Simulation summary

Task: estimate the DFT-PBEsol result for HfO2 (P42/nmc) (at 2.5 GPa).
Answer: polycrystalline shear modulus in the Voigt-Reuss-Hill approximation 86.79 GPa, E_VRH 230.2 GPa, elastic stiffness constant C11 418.5 GPa, elastic stiffness constant C12 255.0 GPa and elastic stiffness constant C13 79.80 GPa
In the lab, HfO2 (P21/c) at ambient pressure shows a shear modulus of 109.2 GPa (powder, sonic resonance at room temperature). In the lab, HfO2 (monoclinic, P21/c) at ambient pressure shows a Young's modulus of 246 GPa (ceramic, 298 K).

Task: estimate the DFT-HSE06 result for CdZn4SSe4 (I-4m2, no. 119).
Answer: E_f -0.86 eV/atom

Q: What does Stillinger-Weber (force field) give for CdZn3Se2Te2 (Pm)?
A: The cell volume per atom is 26.8 Å^3/atom.

Q: What does WC give for NiInSn (I4/mmm, no. 139)?
A: The DOS near EF (about ±0.2 eV) is 0.412 states/eV per atom.